Calculated properties

At the PET-OMat-S (machine-learned potential) level, ordered CeTe0.5S0.5 (P4/mmm, tetragonal) shows a lowest optical phonon at the zone centre (negative if imaginary) of 55.99 cm⁻¹.

At the PBEsol+D3(BJ) level, BiSbSeTe2 (R3m, rhombohedral) (+3.6% biaxial strain in the (0001) plane) shows a lowest optical phonon at the zone centre (negative if imaginary) of 49.74 cm⁻¹.

According to PET-OMAD-S (machine-learned potential), ordered Sc0.4Ga0.4Al0.2N (I-4m2, tetragonal) has a lowest optical phonon at the zone centre (negative if imaginary) of 98.62 cm⁻¹.

According to MACE-MPA-0 (machine-learned potential), CuO8S2Sb (Pm, monoclinic) has a lowest optical phonon at the zone centre (negative if imaginary) of 66.41 cm⁻¹.

At the PBE level, BrCl2Rb3 (P-6m2, hexagonal) shows a lowest optical phonon at the zone centre (negative if imaginary) of 37.57 cm⁻¹ and a mean electronic relative permittivity of 2.355.

According to PBEsol, AgCuAl (P3m1) (at 9 GPa) has a lowest optical phonon at the zone centre (negative if imaginary) of 92.91 cm⁻¹.

According to PET-OMAD-S (machine-learned potential), TiSi (Cmmm) (+2.4% biaxial strain in the (100) plane, other dimensions held) has a lowest optical phonon at the zone centre (negative if imaginary) of 150.2 cm⁻¹.

At the SevenNet-l3i5 (machine-learned potential) level, WC-type NNb (P-6m2, hexagonal) (+1.5% biaxial strain in the (11-20) plane, other dimensions held) shows a lowest optical phonon at the zone centre (negative if imaginary) of 419.9 cm⁻¹.

According to MACE-MPA-0 (machine-learned potential), BiMnNSn (P3m1, trigonal) (remark: not the ground state; doubtful: it relaxed to a cell whose proportions differ from the given one's by over 8%) has a lowest optical phonon at the zone centre (negative if imaginary) of 42.33 cm⁻¹.

At the PBEsol level, BBe2F2KO3 (R32, rhombohedral) shows a lowest optical phonon at the zone centre (negative if imaginary) of 77.18 cm⁻¹, a mean electronic relative permittivity of 2.221, a long-wavelength refractive index (mean over directions) of 1.490 and a birefringence (extraordinary less ordinary index) of -0.092. In the lab, BBe2F2KO3 (R32) shows a refractive index of 1.492 (at 400 nm, in the basal plane) and a size of the birefringence of 0.088 (at 400 nm, optically negative).

According to PBEsol, cubic CsF3Pb (-0.5% uniaxial strain along [001]) has a lowest optical phonon at the zone centre (negative if imaginary) of -73.68 cm⁻¹.

According to LDA, AlBr2Cl2Cu (Cm, monoclinic) has a lowest optical phonon at the zone centre (negative if imaginary) of 55.70 cm⁻¹.

At the PET-OMat-S (machine-learned potential) level, ReSiY (P4/nmm, tetragonal) shows a lowest optical phonon at the zone centre (negative if imaginary) of -112.6 cm⁻¹.

According to MEAM (force field), Ni5Pd3 (I4/mmm) has a lowest optical phonon at the zone centre (negative if imaginary) of 101.8 cm⁻¹.

According to PET-OMat-S (machine-learned potential), Ge4HfN8Si (C2/m, monoclinic) has a lowest optical phonon at the zone centre (negative if imaginary) of 79.47 cm⁻¹.

According to PBEsol, AsBiCa4 (I4mm, tetragonal) (at 0.5 GPa) has a lowest optical phonon at the zone centre (negative if imaginary) of 71.29 cm⁻¹.